DFT results

Compound; Space group; Case; Functional; Remark; Result; lab value
Cd2SnO4; C2/m; -; HSE06; -; average volume per atom 13.6 Å³/atom; Cd2SnO4 (Pbam): volume = 12.51 Å³/atom (diffraction)
ZrAuGe2; P4/nmm, no. 129; same cell size and shape as ZrCuGe2; HSE12s; -; frequency of the lowest Γ-point optical mode (negative values denote imaginary frequencies) 35.08 cm^-1; -
ordered BaSe0.8Te0.2; Immm, no. 71; -; r2SCAN; -; static k value 12.7; -
Mo2N; Pmmn; -; r2SCAN; -; average volume per atom 12.0 Å³/atom; Mo2N (I41/amd): volume = 11.76 Å³/atom (diffraction)
Sn2SSe3; Pm; -; r2SCAN+D3(BJ); -; mean distance between the tin site and the 6 closest atoms 2.676 Å; -
NaAuF6; R-3; -; HSE06; -; computed band gap 4.26 eV; -
MgTiF6; C2/m, no. 12; -; r2SCAN; -; static k value 6.2; -
RbBa2O6At; R-3, no. 148; -; PBEsol; -; "elastic tensor component C13 25.55 GPa; elastic tensor component C33 82.30 GPa; elastic tensor component C44 14.24 GPa; Hill-averaged Poisson ratio 0.368; longitudinal wave speed cL in a polycrystal 3.383 km/s; polycrystalline transverse sound velocity 1.544 km/s"; -
Cd2Zn2S3Se; Amm2, no. 38; -; Stillinger-Weber (force field); -; average volume per atom 23.0 Å³/atom; -
Co2Sn3Pb; Fmm2, no. 42; -; PBEsol; -; electronic density of states near the Fermi level (within about 0.2 eV) 0.548 states/eV per atom; -
NaAgIn2S4; I-4, no. 82; same cell size and shape as NaAgGa2S4; MACE-MPA-0+D3(BJ) (machine-learned potential); without LO-TO splitting; highest Γ-point phonon frequency 387 cm^-1; -
InGaPSb; P3m1, no. 156; -; LDA (VWN); -; "electronic density of states near the Fermi level (within about 0.2 eV) 0.157 states/eV per atom; Fermi velocity averaged over the Fermi surface 3.294 10⁵ m/s"; -